- orthorhombic SnWO4: DFT (LDA) cell volume per atom 13.1 Å3/atom [measured: volume = 13.65 Å³/atom (diffraction)]
- Sr7ZnSn8O24 (space group P-4m2): r2SCANh ρ 6.49 g/cm³, energy relative to competing phases 34 meV per atom